1. ordered Rb₁.₅K₀.₅AuSb (Pm): r²SCAN lattice constant a 6.534 Å, lattice constant b 6.857 Å, lattice constant c 6.951 Å
2. Hf₂Ni₂AlSb (Fdd2): r²SCAN lattice constant a 8.459 Å, lattice constant b 8.469 Å, lattice constant c 11.96 Å
3. Ca₂Zn₃Al (Cm): r²SCAN lattice constant a 10.52 Å, lattice constant b 4.490 Å, lattice constant c 7.335 Å, density 3.971 g/cm³, mean distance to the nearest neighbour 2.769 Å, β of the conventional cell 132.9 °
4. Ni₈SnAs₂ (P1̄): r²SCAN lattice constant a 4.464 Å, lattice constant b 5.036 Å, lattice constant c 6.771 Å, density 9.147 g/cm³, mean distance to the nearest neighbour 2.329 Å, shortest distance between two atoms 2.267 Å
5. AcScO3 (Imma), Sr substituting for Ac, 1 in 8: r²SCAN lattice constant a 5.775 Å, lattice constant b 8.188 Å, lattice constant c 5.849 Å, mean distance from the doped site to its 5 nearest neighbours 2.617 Å, change in volume per atom -0.291 %
6. cadmium germanium nitride (CdGeN₂), slab model of the (010) surface, approximately 14 Å thick, indexed in the unit cell of the ordered structure: GGA-PBEsol lattice constant a 5.424 Å, lattice constant b 5.613 Å, mean distance to the nearest neighbour 1.929 Å, height between the outermost atoms 12.61 Å
7. In₃PAs₂ (Pm): r²SCAN lattice constant a 7.396 Å, lattice constant b 4.272 Å, lattice constant c 10.46 Å, density 5.280 g/cm³, mean distance to the nearest neighbour 2.596 Å, β of the conventional cell 90.02 °
8. cinnabar-type cadmium telluride: r²SCAN lattice constant a 4.560 Å, lattice constant c 10.48 Å
9. LiLa₂FeO₆ (R3̄), titanium substituting for iron, 1 out of 4: r²SCAN (remark: not the ground state) lattice constant a 5.494 Å, lattice constant c 13.09 Å, mean distance from the doped site to its 6 nearest neighbours 1.938 Å, change in volume per atom 1.742 %
10. Pd₆Ag₅Sn (P2/m): r²SCAN lattice constant a 4.685 Å, lattice constant b 6.025 Å, lattice constant c 7.004 Å
11. BiN₉ (P1̄): r2SCAN+D3(BJ) lattice constant a 6.440 Å, lattice constant b 6.782 Å, lattice constant c 6.832 Å
12. Y3TaO7 (C2221): r²SCAN lattice constant a 7.503 Å, lattice constant b 10.50 Å, lattice constant c 7.438 Å, density 6.344 g/cm³, mean distance to the nearest neighbour 2.094 Å, mean distance from Ta to its 6 nearest neighbours 1.981 Å [experiment: a = 7.424, b = 10.476, c = 7.452 Å (diffraction, on the paper's own axes)]
13. MnAgAl₂ (P4/mmm), rhenium substituting for manganese, 1 out of 8: r²SCAN lattice constant a 2.818 Å, lattice constant c 7.543 Å, mean distance from the doped site to its 12 nearest neighbours 2.706 Å, change in volume per atom 0.150 %
14. Li₇Mn₅O₁₂ (P2/m), ruthenium substituting for manganese (site 1 of 3), 1 out of 10: GGA-PBEsol lattice constant a 4.894 Å, lattice constant b 8.472 Å, lattice constant c 5.018 Å, mean distance from the doped site to its 6 nearest neighbours 2.053 Å, change in volume per atom 1.298 %
15. Ti₂Si₃ (P6₃/mmc), manganese substituting for titanium, 1 out of 16: r²SCAN lattice constant a 3.584 Å, lattice constant c 14.80 Å, mean distance from the doped site to its 7 nearest neighbours 2.565 Å, change in volume per atom -0.480 %
16. Pt₂In₃ (P3̄m1), rhodium substituting for platinum, 1 out of 12: r²SCAN lattice constant a 4.562 Å, lattice constant c 5.576 Å, mean distance from the doped site to its 11 nearest neighbours 2.879 Å, change in volume per atom -0.402 %
17. CaY₂HfP₄ (P2/m), niobium substituting for hafnium, 1 out of 4: r²SCAN lattice constant a 6.765 Å, lattice constant b 3.927 Å, lattice constant c 6.860 Å, mean distance from the doped site to its 6 nearest neighbours 2.646 Å, change in volume per atom -0.934 %
18. Sc₄As₃Se (Cmmm), iodine substituting for selenium, 1 out of 4: r²SCAN lattice constant a 7.792 Å, lattice constant b 11.01 Å, lattice constant c 3.884 Å, mean distance from the doped site to its 6 nearest neighbours 2.953 Å, change in volume per atom 1.743 %
19. Mg₄Sc₄Sn₄PN₁₁ (P1), intermediate pair configuration: HSE lattice constant a 8.175 Å, lattice constant b 8.180 Å, lattice constant c 10.59 Å, shortest distance between the two P atoms 4.763 Å
20. LaPtRhGe₂ (P4/nmm): r²SCAN lattice constant a 4.304 Å, lattice constant c 10.26 Å, density 10.18 g/cm³, mean distance to the nearest neighbour 2.664 Å, shortest distance between two atoms 2.499 Å
21. Mo₈P₅ (Pm), antimony substituting for phosphorus (site 3 of 5), 1 out of 10: r²SCAN lattice constant a 6.582 Å, lattice constant b 3.298 Å, lattice constant c 9.401 Å, mean distance from the doped site to its 7 nearest neighbours 2.686 Å, change in volume per atom 3.242 %
22. Zr₃Ti₃Sn₂Si (P6̄2m), antimony substituting for tin, 25% Sb-doped: r²SCAN lattice constant a 7.252 Å, lattice constant c 3.906 Å, mean distance from the doped site to its 9 nearest neighbours 2.942 Å, change in volume per atom -0.272 %
23. Sc₄NiCu₂Ga (R3̄m): r²SCAN lattice constant a 4.588 Å, lattice constant c 22.42 Å, density 5.306 g/cm³, mean distance to the nearest neighbour 2.746 Å, shortest distance between two atoms 2.688 Å
24. InYAl₂N₄ (P3m1), titanium substituting for aluminum (site 1 of 2), +3% biaxial strain in the (0001) plane (indexed on the ordered cell), 1 in 8: GGA-PBEsol lattice constant a 3.472 Å, lattice constant c 10.54 Å, mean distance from the doped site to its 4 nearest neighbours 2.013 Å, change in volume per atom -0.546 %
25. InP, (110) film, about 10 Å thick: GGA-PBEsol lattice constant a 4.157 Å, lattice constant b 5.878 Å, mean distance to the nearest neighbour 2.528 Å, height between the outermost atoms 8.763 Å
26. Ag5ZnSb (P4/mmm), Li substituting for Zn, 1 in 4: r²SCAN lattice constant a 4.075 Å, lattice constant c 8.116 Å, mean distance from the doped site to its 12 nearest neighbours 2.873 Å, change in volume per atom 0.129 %
27. ordered Cd₀.₁₂₅Zn₀.₈₇₅Se₀.₁₂₅Te₀.₈₇₅ (P1): r²SCAN lattice constant a 4.309 Å, lattice constant b 8.319 Å, lattice constant c 13.43 Å
28. BaPd₄Bi₂ (P4₂/mnm), cadmium substituting for bismuth, 1 out of 8: r²SCAN lattice constant a 8.558 Å, lattice constant c 4.232 Å, mean distance from the doped site to its 6 nearest neighbours 2.786 Å, change in volume per atom -1.221 %
29. germanium phosphide (GeP) (P3̄m1): rev-vdW-DF2 lattice constant a 3.712 Å, lattice constant c 6.834 Å, density 4.219 g/cm³, mean distance to the nearest neighbour 2.381 Å, mean spacing of the layers 6.834 Å [experiment: GeP (tetragonal high-pressure phase (distorted NaCl), quenched, I4mm): density 4.9 g/cm³ (X-ray density)]
30. WAlO₄ (Cmmm), zirconium substituting for tungsten, 1 out of 4: r²SCAN lattice constant a 6.378 Å, lattice constant b 6.590 Å, lattice constant c 2.927 Å, mean distance from the doped site to its 6 nearest neighbours 2.079 Å, change in volume per atom 3.190 %
31. Pt₃Ag₂ (P3̄m1): r²SCAN lattice constant a 2.766 Å, lattice constant c 11.99 Å, density 16.74 g/cm³, mean distance to the nearest neighbour 2.766 Å, shortest distance between two atoms 2.766 Å
32. PdIn (Pm3̄m), calcium substituting for palladium, 1 out of 16: r²SCAN lattice constant a 3.301 Å, mean distance from the doped site to its 8 nearest neighbours 3.016 Å, change in volume per atom 3.066 %